compound & space group & system & functional & remark & result & experimental value \\
\hline
Lu4Pd5In & P4/mmm & - & DFT-r2SCAN & - & B_0 112 GPa & - \\
RhNiSi3Ge & P21/m & - & DFT-PBEsol & doubtful: the average over energy may be far from the value at the Fermi level itself, and can even change the other way & DOS near E_F (about ±0.4 eV) 0.266 states/eV per atom & - \\
Ti2CuAl & Pmmm & at 12 GPa & DFT-PBEsol & - & DOS near E_F (about ±0.2 eV) 0.810 states/eV per atom & - \\
FePt4Zn & P4/mmm & - & DFT-PBEsol & - & unit cell dimension a 2.745 Å; length of lattice vector c 11.25 Å; crystal density 17.65 g/cc; average distance from each atom to its closest neighbor 2.637 Å; smallest first-neighbour distance of zinc 2.653 Å; maximum distance from Zn to its first-shell neighbors 2.745 Å & - \\
AuNi2InSn4 & P-3m1 & +1% biaxial strain in the (11-20) plane & r2SCAN+SOC & - & calculated E_gap 0.00 eV & - \\
C10H18Br2N4S2Sn & P-1 & - & PET-OMAD-S+D3(BJ) (machine-learned potential) & - & atomic volume 10.6 Å^3/atom & volume = 11.75 Å³/atom (293 K, diffraction) \\
VWMoMn & P42/mmc & - & OFR2 & - & formation energy per atom -0.07 eV/atom & - \\
alpha-PbO2-type tin(IV) oxide & Pbcn & -4.5% (100) biaxial strain & SCAN & - & strong-absorption edge at α = 10 × 10⁴ cm⁻¹ 4.318 eV; reflectance at 589 nm 12.17 %; refractive index n (λ = 589 nm) 2.071; k (589 nm) 0.001; refractive index n (λ = 193 nm) 2.248; k (193 nm) 0.506 & unstrained SnO2 (tetragonal, P42/mnm): refractive index = 1.996 (at 589 nm) \\
GeH3Br & Cmc21 & - & r2SCAN+D3(BJ) & - & atomic volume 17.3 Å^3/atom & - \\
zircon-type lanthanum orthovanadate & - & uniaxially strained by -2% along [100] & DFT-r2SCAN & - & electron effective mass m* 1.22 mₑ & - \\
SrZrN2 & I-42d & at 1.5 GPa & DFT-HSE06 & - & unit cell dimension a 5.804 Å; length of lattice vector c 8.289 Å; crystal density 4.921 g/cc; average distance from each atom to its closest neighbor 2.194 Å; smallest first-neighbour distance of strontium 2.572 Å; maximum distance from Sr to its first-shell neighbors 2.572 Å & - \\
coloradoite (mercury(II) telluride) & - & - & DFT-r2SCAN & - & unit cell dimension a 6.579 Å; crystal density 7.655 g/cc; average distance from each atom to its closest neighbor 2.849 Å; smallest first-neighbour distance of tellurium 2.849 Å; maximum distance from Te to its first-shell neighbors 2.849 Å & a = 6.46 Å (zincblende, ambient conditions), density = 8.0855 g/cm³ (coloradoite, X-ray) \\
Zn5SeTe4 & Cm & uniaxially strained by +3% along [001] & Stillinger-Weber (force field) & - & atomic volume 27.5 Å^3/atom & - \\
Ti4Ru2NiAl9 & P4mm & +2% uniaxial strain along [001] & DFT-r2SCAN & - & unit cell dimension a 3.876 Å; length of lattice vector c 15.80 Å; crystal density 4.862 g/cc; average distance from each atom to its closest neighbor 2.693 Å; smallest first-neighbour distance of nickel 2.643 Å; maximum distance from Ni to its first-shell neighbors 2.741 Å & - \\
Ti4RuZn & P4/mmm & - & DFT-PBEsol & - & DOS near E_F (about ±0.2 eV) 0.708 states/eV per atom & - \\
AlSBr & P3m1 & - & rev-vdW-DF2 & - & atomic volume 24.8 Å^3/atom & - \\
CaYZn2Ga2 & P-3m1 & -1% biaxial strain in the (0001) plane & DFT-PBEsol & - & atomic volume 20.0 Å^3/atom & - \\
Ti3IrPd2Ge2Si & Amm2 & - & DFT-r2SCAN & - & reflectance at 589 nm 48.65 %; refractive index n (λ = 589 nm) 3.484; k (589 nm) 2.652; refractive index n (λ = 193 nm) 1.677; k (193 nm) 2.087 & - \\
B8P6SbAs & Amm2 & uniaxial ε_[001] = -3.6%, ε_⊥ = 0 & DFT-PBEsol & - & calculated E_gap 0.58 eV & - \\
C6H4Br2O2S & Pc & +1% (001) biaxial strain & r2SCAN+D3(BJ)-ATM & - & directionally averaged hole effective mass (harmonic mean) 5.282 mₑ; ΔE vs. the undeformed cell 0.126 meV per atom; mean biaxial stress (tension positive) 0.157 GPa & - \\
TiRuNi3In3 & Amm2 & - & WC & - & DOS near E_F (about ±0.2 eV) 0.709 states/eV per atom & - \\
RhMgIn3 & Pm-3m & - & AM05 & - & DOS near E_F (about ±0.2 eV) 0.482 states/eV per atom & - \\
Al3Ga2N5 & I-4m2 & - & SevenNet-l3i5 (machine-learned potential) & - & lowest ω_opt(Γ) (< 0 if imaginary) 149.9 cm⁻¹ & - \\
Al2TeSe & P63mc & - & rev-vdW-DF2 & - & atomic volume 28.3 Å^3/atom & - \\